First-principles data

| Compound | Space group | System | Method | Ionization potential [eV] | measured |
|---|---|---|---|---|---|
| YNbO4 | P2/c | (010) surface, 10.8 Å film | GGA-PBE | 7.0 | - |
| In₂GaAlAs₄ | No. 8 | (010) surface plane, slab thickness = 10.4 Å | GGA-PBEsol | 5.0 | - |
| calcium chloride | - | (111) slab, roughly 8 Å in thickness, outermost Cl sites occupied by I | GGA-PBE | 7.2 | - |
| Ga₃Al₂As₃Sb₂ | No. 160 | (112̄0) surface plane, slab thickness = 6.2 Å | GGA-PBEsol | 5.0 | - |
| magnesium germanium nitride | No. 156 | (112̄0) surface plane, slab thickness = 9.6 Å | PBEsol+D3 | 4.6 | - |
| chalcopyrite CuTlSe₂ | - | (110) surface plane, slab thickness = 8.3 Å | revPBE | 4.8 | - |
| orthorhombic germanium selenide | - | atomically thin sheet, 2L | GGA-PBEsol | 4.6 | GeSe (orthorhombic layered, Pnma): ionisation energy 5.48 eV (XPS) |
| ZrSnS₄ | No. 10 | atomically thin sheet, 2L | optB86b-vdW | 6.7 | - |